DFT results

With r2SCAN+D3(BJ), we obtain for Mg2Si in Fm-3m (under biaxial strain of -0.8% in the (001) plane) a volume of 20.6 Å³/atom. Measurements on unstrained Mg2Si (Fm-3m) find a volume of 21.34 Å³/atom (diffraction).

Calculations on NiAs-type ScTe in P6_3/mmc with r2SCAN yield a volume of 25.7 Å³/atom.